According to GGA-PBEsol, Si$_{2}$CGe in I$\bar{4}$2d (under biaxial strain of +1% in the (001) plane) (remark: doubtful: the gap is so narrow that the bands may be inverted) has a hole mass (harmonic mean over directions) of 0.540 m_e. According to r²SCAN, AgInSe2 in P3m1 has a density of states at the Fermi level of 0.183 states/eV per atom. According to PET-OMat-S (machine-learned potential), PbZnS$_{2}$ in R$\bar{3}$m has an elastic constant C44 of 22.61 GPa, a Poisson's ratio (Hill average) of 0.424, a longitudinal speed of sound in a polycrystal of 3.422 km/s, a transverse speed of sound in a polycrystal of 1.240 km/s and an elastic Debye temperature of 151.0 K. At the MACE-MPA-0 (machine-learned potential) level, ordered PbS$_{0.5}$Se$_{0.5}$ in R$\bar{3}$m shows a volume of 29 Å³ per atom. At the r²SCAN level, SnHfO$_{4}$ in Cmmm (under biaxial strain of +1% in the (001) plane) shows an energy relative to the unstrained cell of 2.535 meV/atom and a mean in-plane stress, positive in tension of 3.638 GPa. At the GGA-PBEsol level, Hg$_{3}$Zr in Pm$\bar{3}$m shows a density of states within about 0.2 eV of the Fermi level of 0.844 states/eV per atom, a mean Fermi velocity of 3.831 10⁵ m/s, a shear modulus (Hill average) of 31.86 GPa, a Young's modulus (Hill average) of 86.61 GPa, an elastic constant C11 of 124.0 GPa and an elastic constant C12 of 91.81 GPa. At the PET-OMat-S (machine-learned potential) level, GePbCSn in Pmm2 shows a volume of 24 Å³ per atom. At the r²SCAN level, ordered W$_{0.5}$Mo$_{0.5}$N in P$\bar{3}$m1 (under uniaxial strain of +1% in the [0001] direction) shows a density of states within about 0.2 eV of the Fermi level of 0.440 states/eV per atom and a mean Fermi velocity of 7.458 10⁵ m/s. According to GGA-PBEsol, a nanosheet of ordered Sb$_{2}$Se$_{1.5}$Te$_{1.5}$ (ε$_{biax}$ = +3% in plane) has an electron affinity of 5.3 eV. In the lab, Zn2Ba3As4 (C2/m) shows a = 16.916, b = 4.497, c = 7.225 Å (single crystal, single-crystal X-ray diffraction, on the paper's own axes). At the GGA-PBE level, Zn$_{2}$Ba$_{3}$As$_{4}$ in C2/m shows a lattice constant a of 17.07 Å, a lattice constant b of 4.521 Å, a lattice constant c of 7.322 Å, a density of 5.381 g/cm³, a mean distance to the nearest neighbour of 2.827 Å and a β of the conventional cell of 113.1 °. At the TPSS level, SnSiO4 in F-43m shows a calculated band gap of 3.0 eV. At the LAK level, PdMnAs in P$\bar{6}$2m shows a density of states within about 0.2 eV of the Fermi level of 0.284 states/eV per atom, a spin polarisation near the Fermi level of 59.22 % and a largest spin moment on one atom of 4.117 μB. At the r²SCAN+D3(BJ) level, ReMoSe$_{4}$ in Cm (cell parameters taken from MoReTe$_{4}$) shows a density of states within about 0.2 eV of the Fermi level of 0.448 states/eV per atom. At the GGA-PBEsol level, double perovskite TaLa$_{2}$LiO$_{6}$ (ε$_{biax}$ = +2% in the (001) plane, all other strains zero) shows a calculated smallest direct gap of 3.953 eV. At the r²SCAN level, Mg$_{3}$PbS$_{4}$ in R3m (at 3 GPa) (remark: doubtful) shows a hole mass (harmonic mean over directions) of 2.081 m_e. According to GGA-PBE, NiPtGeSi in Pmn2$_{1}$ has a density of states within about 0.2 eV of the Fermi level of 0.265 states/eV per atom. At the GGA-PBE level, GaPb$_{4}$ in I4/mmm shows a shear modulus (Hill average) of 7.11 GPa, a Young's modulus (Hill average) of 20.11 GPa, an elastic constant C11 of 54.57 GPa, an elastic constant C12 of 30.55 GPa, an elastic constant C13 of 37.44 GPa and an elastic constant C33 of 38.47 GPa. At the MACE-MPA-0 (machine-learned potential) level, spinel V$_{3}$O$_{4}$ (under biaxial strain of -2.4% in the (001) plane) shows an energy relative to the unstrained cell of 6.603 meV/atom and a mean in-plane stress, positive in tension of -3.832 GPa. According to GGA-PBEsol, HfSi$_{3}$O$_{8}$ in C2 has a mean electron mass of 0.60 electron masses. According to HSE06@PBE, Sr$_{2}$OCl$_{2}$ in Cmmm (at 1.5 GPa) has a calculated smallest direct gap of 5.454 eV. According to PBE+D3(BJ), Ga4Te2SeS in P3m1 has a volume of 26 Å³ per atom. According to GGA-PBEsol, NiPtS$_{2}$ in Pmmm (under biaxial strain of -1.5% in the (001) plane) has a volume of 16 Å³ per atom. According to MACE-MPA-0 (machine-learned potential), Ga5AlAs3Sb3 in P3m1 has a shear modulus (Hill average) of 27.59 GPa, a Young's modulus (Hill average) of 70.78 GPa, an elastic constant C11 of 90.44 GPa, an elastic constant C12 of 38.43 GPa, an elastic constant C13 of 28.77 GPa and an elastic constant C33 of 117.0 GPa. At the WC level, Ru$_{4}$NbMoTi$_{2}$ in Pmmm (under biaxial strain of -3.6% in the (100) plane) shows a density of states within about 0.2 eV of the Fermi level of 0.924 states/eV per atom.